Simulation summary

compound  symmetry  system  method  result  experimental value
CuAu-ordered AlGaAs2  P-4m2  -  DFT (LDA)  calculated direct band gap 0.867 eV  -
WC-type molybdenum monocarbide  -  15 GPa  DFT (r2SCAN)  DOS near E_F (about ±0.2 eV) 0.187 states/eV per atom; Fermi velocity averaged over the Fermi surface 6.089 10⁵ m/s; polarization-averaged intraband plasma energy 4.343 eV; bare in-plane plasma frequency ω_p,ab 4.522 eV; intraband plasma frequency ω_p (E ∥ c) 3.959 eV; ρ_0λ averaged over transport directions 16.63 10⁻¹⁶ Ω m²  -
HfScB4  Pmmm  -  DFT-PBEsol  density 7.555 g/cm³; average distance from each atom to its closest neighbor 2.036 Å; average distance d_avg from Hf to the 12 nearest atoms 2.500 Å; average distance d_avg from Sc to the 12 nearest atoms 2.502 Å  -
bcc lithium  -  bcc starting configuration  PET-OMAD-S (machine-learned potential)  mean atomic volume 20 Å³/atom  volume = 21.63 Å³/atom (293 K, diffraction)